Simulation summary

According to hybrid DFT (HSE06), the (110) surface of KLiZnO2 (C2/m) (9.4 Å film) has a calculated energy band gap of 3.06 eV.
According to hybrid DFT (HSE06), orthorhombic V<sub>3</sub>W<sub>3</sub>Mo<sub>2</sub>(1 0 0) surface (Immm) (7.7-Å-thick slab) has a calculated energy band gap of 0.00 eV.
According to N12-SX, monoclinic CASN(1 0 0) surface (P2<sub>1</sub>) (14.7-Å-thick slab) has a calculated energy band gap of 3.04 eV. Measurements on bulk CaAlSiN3 (Cmc21) find an optical gap of 5.3 eV (powder, absorption edge, approximate, diffuse reflection).
According to DFT-PBEsol, Cs2Li3Br5 (C2/m) has a calculated energy band gap of 4.38 eV.
According to DFT-PBEsol, the (110) surface of VFe2Pt3 (P4/mmm) (7.6 Å film) (remark: doubtful) has a calculated energy band gap of 0.00 eV.
At the rMGGAC level, tetragonal NaBeP(1 0 0) surface (P4/nmm) (13.1-Å-thick slab) shows a calculated energy band gap of 2.18 eV.
According to HSE12s, orthorhombic lithium zirconate (Cmmm) has a calculated energy band gap of 5.43 eV. In the lab, Li2ZrO3 (C2/c) shows a smallest direct gap of 5.5 eV (powder, UV-vis diffuse reflectance).
According to PBEsol+DMFT, tetragonal Fe<sub>2</sub>CuAl<sub>3</sub> (P4/mmm) has a calculated energy band gap of 0.00 eV.
According to v2-sregTM, the (11-20) surface of TiIrGe (P-6m2) (10.6 Å film) has a calculated energy band gap of 0.00 eV. As measured, bulk TiIrGe (Pnma) has a band gap of 0 eV (a metal, no gap).
At the DFT (LDA) level, monoclinic KAgCl<sub>3</sub> (C2/c) shows a calculated energy band gap of 0.00 eV.
According to hybrid DFT (HSE06), orthorhombic CaVCrB<sub>6</sub> (Imm2) has a calculated energy band gap of 0.00 eV.
According to hybrid DFT (HSE06), orthorhombic Sc<sub>7</sub>Ge<sub>2</sub>Te<sub>2</sub>(0 1 0) surface (Imm2) (13.7-Å-thick slab) has a calculated energy band gap of 0.00 eV.
According to PBEsol+SOC, cubic NbMnCoGa(1 1 0) surface (F-43m) (4.2-Å-thick slab) has a calculated energy band gap of 0.00 eV.
At the MS1 level, the (100) surface of VNi3 (Pmmn) (8.1 Å film) shows a calculated energy band gap of 0.00 eV.
At the HSE03 level, monoclinic CuInSTe(0 1 0) surface (Cc) (4.1-Å-thick slab) shows a calculated energy band gap of 2.06 eV.
According to SG4, a (11-20)-cut slab of NiAuSnSb (approximately 10 Å thick, indexed in the ordered unit cell, with In on the outermost Sn sites) has a calculated energy band gap of 0.00 eV.
According to hybrid DFT (HSE06), orthorhombic BaSr<sub>7</sub>Pb<sub>2</sub>Te<sub>10</sub> (Amm2) has a calculated energy band gap of 1.94 eV.
According to hybrid DFT (HSE06), tetragonal AgCu<sub>3</sub>(1 1 0) surface (P4/mmm) (3.8-Å-thick slab) has a calculated energy band gap of 0.00 eV.
At the hybrid DFT (HSE06) level, rhombohedral NaLiTiTeO<sub>6</sub> (R3) shows a calculated energy band gap of 4.63 eV.
According to HISS, a (100) film of FeCo2Pt (about 7 Å thick, with Mn for the outermost Fe) has a calculated energy band gap of 0.00 eV.
At the DFT (LDA) level, orthorhombic CdHgSSe(1 0 0) surface (Pmn2<sub>1</sub>) (6.3-Å-thick slab) shows a calculated energy band gap of 1.38 eV.
At the HSEsol level, rhombohedral ordered In<sub>0.4</sub>Al<sub>0.6</sub>P (R3m) shows a calculated energy band gap of 1.72 eV.
At the hybrid DFT (HSE06) level, monoclinic Pt<sub>2</sub>Ga<sub>3</sub> (C2/m) shows a calculated energy band gap of 0.00 eV.
At the hybrid DFT (HSE06) level, a (100) film of Pd4AgSn (about 8 Å thick (on the ordered crystal's own axes), with Cu for the outermost Pd) shows a calculated energy band gap of 0.00 eV.
At the DFT (LDA) level, tetragonal ScAsS(1 0 0) surface (P4/nmm) (7.3-Å-thick slab) shows a calculated energy band gap of 0.50 eV.
According to hybrid DFT (HSE06), monoclinic SrGeSe<sub>3</sub>(0 0 1) surface (C2/m) (4.7-Å-thick slab) has a calculated energy band gap of 2.90 eV.
According to DFT (r2SCAN), orthorhombic Nb<sub>3</sub>CoRu<sub>2</sub>Si<sub>3</sub> (Amm2) has a calculated energy band gap of 0.00 eV.
According to hybrid DFT (HSE06), tetragonal Hf<sub>5</sub>C<sub>4</sub>N(0 0 1) surface (I4/m) (6.9-Å-thick slab) has a calculated energy band gap of 0.00 eV.
According to hybrid DFT (HSE06), hexagonal MoRu<sub>2</sub>(0001) surface (P6<sub>3</sub>/mmc) (6.5-Å-thick slab) has a calculated energy band gap of 0.00 eV.
According to DFT (r2SCAN), the (010) surface of Sr2ZnGa2 (C2/m) (9.4 Å film) has a calculated energy band gap of 0.00 eV.
At the HSEsol level, monoclinic Y<sub>2</sub>ScAlN<sub>4</sub>(0 1 0) surface (C2/m) (6.5-Å-thick slab) (remark: doubtful: the cells may differ in a second way, such as a distortion that only some of them made, so their differences needn't come from the stated change) shows a calculated energy band gap of 1.87 eV.
According to r2SCAN+SOC, monoclinic AuAg<sub>6</sub>Zn<sub>2</sub> (C2/m) has a calculated energy band gap of 0.00 eV.